DFT results

With GGA-PBEsol, we obtain for MgY2Li [P4mm] a direction-averaged ρλ of 13.83 10⁻¹⁶ Ω m², a basal-plane ρλ of 12.05 10⁻¹⁶ Ω m², a c-axis resistivity–mean free path product of 19.62 10⁻¹⁶ Ω m², a Poisson's ratio from the Hill-averaged bulk and shear moduli of 0.284, a longitudinal wave velocity of the polycrystalline aggregate of 4.162 km/s and a speed of sound (shear waves, polycrystal) of 2.287 km/s.
Calculations on MgTaIrZn [F-43m] with r2SCAN+rVV10 yield a cell volume per atom of 15.4 Å³/atom.
Calculations on Zn4Pd2GaAl [P-6m2] with r²SCAN yield a D_calc of 7.716 g cm⁻³, an average nearest-neighbor distance of 2.520 Å, a length of lattice vector a of 4.229 Å, a lattice parameter c of 7.935 Å and an average distance from the Zn site to its 11 nearest neighbors of 2.758 Å.
Calculations on Zr6CSb [R-3] with r2SCAN+rVV10 yield a cell volume per atom of 20.9 Å³/atom.
With PET-OMat-S (machine-learned potential), we obtain for ScNi4Sb [F-43m] a longitudinal wave velocity of the polycrystalline aggregate of 4.944 km/s, a speed of sound (shear waves, polycrystal) of 2.332 km/s and a Debye temperature Θ_D from the average sound velocity of 326.3 K.
With PBEsol+D4, we obtain for Al2GaBAs4 [Pmm2] (remark: doubtful) an ε(0) of 13.1.
With HSE, we obtain for Au3Zn2Al [Cmmm] (at 7.5 GPa) a computed band gap E_g of 0.00 eV.
With GGA-PBEsol, we obtain for Ca3Mg3Ge2O2 [Fmm2] a formation energy from the elements of -1.37 eV atom⁻¹.
Calculations on BaMnGe [P4/nmm] with SevenNet-l3i5 (machine-learned potential) (remark: doubtful: it relaxed to a cell whose proportions differ from the given one's by over 8%) yield a cell volume per atom of 30.1 Å³/atom. Measurements on BaMnGe (P4/nmm) find a volume of 26.93 Å³/atom (diffraction).
With DD-r2SCANH, we obtain for CuMgZnAlS4 [I-4] a computed band gap E_g of 3.91 eV.
With GGA-PBEsol, we obtain for AuPd2Sn [P3m1] a cell volume per atom of 17.4 Å³/atom.
Calculations on cubic perovskite BaFeO3 (+1.2% biaxial strain in the (111) plane) with LDA yield a cell volume per atom of 11.6 Å³/atom. Experimentally, unstrained BaFeO3 (R3m) has a volume of 13.08 Å³/atom (293 K, diffraction).